{"formula": "LiZr2N3", "sg": "P-3m1", "xc": "r²SCANh", "calculated band gap [eV]": 2.80}
{"formula": "zirconium tantalum carbide (Zr2TaC3)", "sg": "Immm, no. 71", "xc": "r2SCAN meta-GGA", "ΔHf [eV per atom]": -0.93}
{"formula": "sodium scandium indium sulfide (Na2ScInS4)", "sg": "R-3m, no. 166", "xc": "HSE06 hybrid DFT", "calculated direct band gap [eV]": 3.18, "calculated E_gap with SO coupling [eV]": 2.83}
{"formula": "Ra2PO2N2H", "sg": "Pnma, no. 62", "xc": "r²SCAN+rVV10", "D_calc [g/cm3]": 7.38, "energy above the convex hull of competing phases [meV per atom]": -35, "cohesive energy (E_coh) [eV per atom]": 4.93}
{"formula": "Lu8Si4O21", "sg": "P1, no. 1", "xc": "DD-r²SCANH with spin-orbit coupling", "calculated band gap [eV]": 7.69}
{"formula": "Ca2PtO2H2S2", "sg": "C2/m, no. 12", "xc": "r2SCAN meta-GGA", "modulus of elasticity in shear [GPa]": 22, "Young modulus [GPa]": 57}
{"formula": "calcium gadolinium yttrium nitride (CaGd5Y2N8)", "sg": "I4/mmm, no. 139", "case": "(001) surface", "xc": "r2SCAN meta-GGA", "surface formation energy [J/m^2]": 1.02}
{"formula": "NbO2Br", "sg": "Pnma, no. 62", "xc": "HSE06 hybrid DFT", "calculated band gap [eV]": 3.11}
{"formula": "La-Zr-Pt compound LaZr2Pt", "sg": "P42/nbc, no. 133", "xc": "r2SCAN meta-GGA", "volume [Å^3/atom]": 24.1}
{"formula": "indium gallium aluminum arsenide (In3Ga4Al5As12)", "sg": "I-4, no. 82", "xc": "HSE06 hybrid DFT", "calculated band gap [eV]": 1.65}
{"formula": "Ti2Si2O7", "sg": "C2/m, no. 12", "case": "(20-1) surface", "xc": "r2SCAN meta-GGA", "surface formation energy [J/m^2]": 1.10}
{"formula": "InNi7Ag23KF48", "sg": "P1, no. 1", "xc": "r²SCAN+U", "D_calc [g/cm3]": 6.02, "energy above the convex hull of competing phases [meV per atom]": 17}
{"formula": "potassium yttrium telluride (K2YTe3)", "sg": "P2/m, no. 10", "xc": "r2SCAN meta-GGA", "ΔHf [eV per atom]": -1.41}
{"formula": "Cs-Au compound CsAu", "sg": "Pm-3m, no. 221", "xc": "r²SCAN+rVV10", "D_calc [g/cm3]": 7.41, "energy above the convex hull of competing phases [meV per atom]": -20, "cohesive energy (E_coh) [eV per atom]": 2.60, "experimental value": "density 7.065 g/cm³ (CsCl type)"}
{"formula": "lithium yttrium fluoride (LiYF4)", "sg": "I41/a, no. 88", "xc": "r2SCAN meta-GGA", "magnetic moment [μB per atom]": 0.00}
{"formula": "silver hafnium oxide (Ag2HfO3)", "sg": "P6322, no. 182", "xc": "r2SCAN meta-GGA", "volume [Å^3/atom]": 15.0}
{"formula": "magnesium ruthenium iodide (Mg3RuI8)", "sg": "R-3m, no. 166", "case": "Li(Mg)", "xc": "the study of a defect (r²SCAN, against HSE06's band edges)", "ΔHf of the defect at EF = E_VBM + Eg/2 in its most favorable growth limit [eV]": -0.24}
{"formula": "Hf-Zr-Ru-Pt compound Hf2Zr4Ru5Pt2", "sg": "I4/mmm, no. 139", "xc": "r2SCAN meta-GGA", "ΔHf [eV per atom]": -0.83}
{"formula": "nickel titanium oxide (NiTiO3)", "sg": "Imm2, no. 44", "xc": "r2SCAN meta-GGA", "K0 [GPa]": 159}
{"formula": "lithium yttrium antimonide (Li6YSb3)", "sg": "R-3m, no. 166", "xc": "r2SCAN meta-GGA", "K0 [GPa]": 42}
{"formula": "calcium gadolinium manganese oxide (Ca8Gd15MnO32)", "sg": "C2/m, no. 12", "xc": "HSE06 hybrid DFT", "calculated band gap [eV]": 3.31}
{"formula": "HgPd2Te6", "sg": "R-3", "xc": "r²SCAN+rVV10", "volume [Å^3/atom]": 25.8}
{"formula": "La7Ca16Sb8AsO48", "sg": "P1, no. 1", "xc": "r²SCANh", "volume [Å^3/atom]": 13.7}
{"formula": "gadolinium vanadium oxide (GdVO4)", "sg": "I41/amd, no. 141", "xc": "r2SCAN meta-GGA", "volume [Å^3/atom]": 13.8, "experimental value": "volume 13.86 Å³/atom (293 K, diffraction)"}
{"formula": "GdY2Sc3O6(O2)3", "sg": "P1", "xc": "r2SCAN meta-GGA", "ΔHf [eV per atom]": -3.14}
{"formula": "cesium potassium aluminum silicide (CsKAl2Si2)", "sg": "P4mm, no. 99", "xc": "r2SCAN meta-GGA", "K0 [GPa]": 15}
{"formula": "sodium lithium oxide (NaLiO)", "sg": "Pnma, no. 62", "xc": "HSE06 hybrid DFT", "calculated direct band gap [eV]": 4.11}
{"formula": "K6OS2", "sg": "P-62m, no. 189", "xc": "r²SCAN+rVV10", "modulus of elasticity in shear [GPa]": 14, "Young modulus [GPa]": 36}
{"formula": "Mo4PdAu", "sg": "Pmma", "xc": "r2SCAN meta-GGA", "D_calc [g/cm3]": 12.05, "energy above the convex hull of competing phases [meV per atom]": 74, "cohesive energy (E_coh) [eV per atom]": 4.97, "Fermi-level density of states [per eV per atom]": 0.58}
{"formula": "NpB6O12", "sg": "P1, no. 1", "xc": "r²SCAN+rVV10", "volume [Å^3/atom]": 11.1}
{"formula": "Bi4Si3S12", "sg": "I-43d", "xc": "r²SCAN+rVV10", "volume [Å^3/atom]": 24.5}
{"formula": "nickel platinum silicide (NiPtSi)", "sg": "Pnma, no. 62", "case": "(112) surface, spin-unpolarized", "xc": "r2SCAN meta-GGA", "surface formation energy [J/m^2]": 1.66}